crystal	symmetry	case	theory	remark	result	measured
NaAuCdS2	P3m1	-	PET-OMat-S (machine-learned potential)	doubtful: the cell is unstable against strain in DFT	elastic constant C44 6.44 GPa; Poisson's ratio (Hill average) 0.402; longitudinal speed of sound in a polycrystal 3.150 km/s; transverse speed of sound in a polycrystal 1.278 km/s; elastic Debye temperature 151.1 K	-
Y3Zn2Al	P4/mmm	-	SevenNet-0 (machine-learned potential)	-	lowest optical phonon at the zone centre (negative if imaginary) 66.52 cm⁻¹	-
CaO	Cmcm, no. 63	-	DFT-PBEsol	-	formation energy -3.0 eV/atom	CaO (lime, Fm-3m): formation enthalpy = -635.09 kJ/mol, or -3.2911 eV/atom (298 K, calorimetry)
cubic TiS2	Fd-3m, no. 227	-	PET-MAD-S 1.6+D3(BJ) (machine-learned potential)	-	volume 19 Å³/atom	TiS2 (C2/m): volume = 39.12 Å³/atom (diffraction)
Rh3Pt6Zn2Cd	C2/m	-	r²SCAN+rVV10+SOC	-	volume 15 Å³/atom	-
Na3BiSe4	I-42m, no. 121	-	SCAN	doubtful	hole mass (harmonic mean over directions) 1.571 m_e	-
Al4BSb5	R3m, no. 160	-	LAK	doubtful: it includes the strain energy of another functional's geometry	formation energy 0.0 eV/atom	-
InAl3As3Bi	P3m1, no. 156	-	PET-OMat-S (machine-learned potential)	-	shear modulus (Hill average) 28.37 GPa; Young's modulus (Hill average) 72.15 GPa; elastic constant C11 91.08 GPa; elastic constant C12 36.42 GPa; elastic constant C13 26.69 GPa; elastic constant C33 111.9 GPa	-
MgRh2NiC	P4/mmm, no. 123	-	LDA (VWN)	-	density of states within about 0.2 eV of the Fermi level 0.252 states/eV per atom	-
SrLaZn2Sb2	P-3m1, no. 164	in the unit cell of SrLaCu2Sb2	revTPSS	-	density of states within about 0.2 eV of the Fermi level 0.580 states/eV per atom	-
TiPd2	Immm, no. 71	-	DFT (LDA)	doubtful: it includes the strain energy of another functional's geometry	formation energy -0.6 eV/atom	-
La3FeNiAu2	Cm	-	rev-vdW-DF2	not the ground state; doubtful: it includes the strain energy of another functional's geometry	formation energy -0.5 eV/atom	-
Cu2C	Fm-3m	-	DFT-r2SCAN	-	density of states within about 0.2 eV of the Fermi level 0.482 states/eV per atom; mean Fermi velocity 6.957 10⁵ m/s	-
ordered Zr0.25Hf0.75N	I4/mmm, no. 139	-	DFT-PBEsol	-	volume 12 Å³/atom	-
ordered Ge0.5Si0.5O2	Cmmm, no. 65	external pressure of 16 GPa	HSE06+BSE	-	refractive index at 589 nm with excitons 1.895	-
MoPd3	I4/mmm	-	SevenNet-0 (machine-learned potential)	-	volume 15 Å³/atom	-